First-principles data

Within PBE+SOC, tetragonal LiAg3Cl2Br2 (P4mm) is found to have a calculated bandgap energy of 1.0 eV.
orthorhombic NaCaAsO4 (Pnma) (in the NaMnAsO4 lattice) was studied in HSEsol, where its calculated bandgap energy equals 5.7 eV.
rhombohedral MgCrO2 (R-3m) was studied in LDA (remark: not the ground state), where its calculated bandgap energy equals 0.0 eV.
trigonal Cd2ZnSTe2 (P3m1) was studied in GGA-PBEsol, where its calculated bandgap energy equals 0.0 eV.
Within GGA-PBE, a 2D slab of ScSb3Se2Te4 (in-plane uniaxial ε = +1.2%, ⊥ shortest lattice translation) is found to have a calculated bandgap energy of 0.8 eV.
Within GGA-PBEsol, orthorhombic ordered Ta0.5Nb0.5WMo (Amm2) (under uniaxial strain of -2% in the [010] direction) is found to have a calculated bandgap energy of 0.0 eV.
trigonal RuCo2Ni (P3m1) was studied in GGA-PBEsol, where its calculated bandgap energy equals 0.0 eV.
orthorhombic TiPN3 (Amm2) was studied in vdW-DF-cx, where its calculated bandgap energy equals 0.5 eV.
Experiment gives NaSnP (P63mc) a band gap of 0.95 eV (powder, diffuse reflectance). NaSnP (P63mc) was studied in AM05, where its calculated bandgap energy equals 0.6 eV.
Within SCAN, monoclinic ordered AlP0.8As0.2 (Cm) is found to have a calculated bandgap energy of 1.8 eV.
trigonal MgSiNSb (P3m1) (+2% axial strain along [0001] at fixed cross-section) was studied in HSE, where its calculated bandgap energy equals 0.7 eV.
cubic Ba2WReO6 (Fm-3m) was studied in GGA-PBEsol, where its calculated bandgap energy equals 0.0 eV.
Experiment gives ZnS (F-43m) a band gap of 3.68 eV (zinc blende, direct, bulk). Within PBE0, zinc-blende ZnS is found to have a calculated bandgap energy of 4.1 eV.
In3GaAsBi3 (Pmm2) was studied in LDA, where its calculated bandgap energy equals 0.0 eV.
As measured, unstrained AlSb (F-43m) has a band gap of 1.62 eV (300 K). Within GW (G₀W₀@PBE), aluminum antimonide (AlSb) (+3% (111) biaxial strain) is found to have a calculated bandgap energy of 1.1 eV.
Within HSE06@PBE, hexagonal LaH2F (P6/mmm) (under uniaxial strain of -3% in the [11-20] direction) is found to have a calculated bandgap energy of 3.1 eV.